Computed values

| Compound | Symmetry | System | Functional | Result | measured |
|---|---|---|---|---|---|
| GaIn₄Sb₅ | #44 | - | PET-OMat-S (machine-learned potential) | V/N 35.2 A^3/atom | - |
| tantalum tetratelluride (TaTe₄) | #124 | (110) facet, 9.4 Å thin film | PBE | electron work function 4.06 eV | - |
| CrFeSi₂ | #4 | (001) facet, 13.5 Å thin film | PBEsol | magnetic moment per atom 0.29 Bohr magnetons per atom | - |
| SnSb2Te4 | R-3m | - | rVV10 | V/N 34.3 A^3/atom | volume 31.94 Å³/atom (diffraction) |
| ZnCd₂S₃ | #5 | (100) facet, 6.0 Å thin film | revPBE | CBM depth below vacuum 3.83 eV | - |
| ruthenium (Ru) | - | slab cut parallel to the (0001) plane, roughly 8 angstroms thick | vdW-DF | electron work function 4.77 eV | - |
| Y2Re4SiGeC2 | Amm2 | - | rev-vdW-DF2 | density of states N(E) averaged over approximately E_F ± 0.4 eV 0.521 states/eV per atom | - |
| Cu2HfP2 | P-3m1 | O substituting for P, 1 in 12 | SCAN | density of states N(E) averaged over approximately E_F ± 0.4 eV 0.165 states/eV per atom | - |
| indium monoselenide (InSe) | #160 | 2D slab, thickness of 3 layers | PBE+D3(BJ) | cleaving energy 0.31 J/m2 | - |
| AgInSe2 | P3m1 | - | MACE-MPA-0 (machine-learned potential) | second-order elastic constant C44 6.50 GPa | - |
| bulk Janus 3R-MoSSe | - | - | PBE+D3(BJ) | theoretical electronic band gap 0.67 eV | MoSSe (P3m1): optical gap 1.68 eV (film, 1 layer, photoluminescence) |
| Al₂GaPAs₂ | #156 | S atom occupying an As lattice site (next to 4 Al), 1 out of 8 | PET-MAD-S 1.6+D3(BJ) (machine-learned potential) | energy of substitution -0.68 eV | - |